Volume, by material and method

CdSnF6 (R-3)
- calculated, DFT (LDA): 13.43 Å³/atom
- calculated, DFT-PBEsol: 15.19 Å³/atom
- calculated, DFT-PBE: 16.68 Å³/atom
- calculated, MS-B86bl: 17.62 Å³/atom
- calculated, DFT-HSE06: 16.98 Å³/atom
- calculated, SevenNet-l3i5 (machine-learned potential): 16.59 Å³/atom
- calculated, DFT-r2SCAN: 14.99 Å³/atom
- calculated, r²SCAN+rVV10: 14.16 Å³/atom
- measured: 15.06 Å³/atom (diffraction)

Cs11Tl6Cl29 (C2/m)
- calculated, r²SCAN+rVV10: 31.33 Å³/atom
- measured: 32.17 Å³/atom (diffraction)

K2Al2Sb2O7 (P-3m1)
- calculated, r²SCAN0: 16.87 Å³/atom
- calculated, DFT-PBEsol: 17.2 Å³/atom
- calculated, PET-OMat-S+D3(BJ) (machine-learned potential): 17.31 Å³/atom
- calculated, r²SCAN+D3(BJ)-ATM: 16.89 Å³/atom
- calculated, DFT-HSE06: 17.43 Å³/atom
- calculated, DFT-PBE: 18.02 Å³/atom
- calculated, PET-MAD-S 1.6 (machine-learned potential): 17.04 Å³/atom
- calculated, DFT-r2SCAN: 17.13 Å³/atom
- measured: 17.00 Å³/atom (293 K, diffraction)

TbGa3 (Pm-3m)
- calculated, DFT-r2SCAN: 19.13 Å³/atom
- measured: 19.67 Å³/atom (diffraction)